First-principles data

rev-vdW-DF2 predicts that a free-standing 2D crystal of alpha-germanium monoselenide (layer count 2) has an electron affinity χ of 3.73 eV. As measured, GeSe (Pnma) has an electron affinity of 4.27 eV (ionisation energy less the band gap). vdW-DF2 gives a (112̄0) slab of trigonal Al₃As₂Sb (space group P3m1, no. 156) (6.2 Å thick film) an electron affinity χ of 4.85 eV.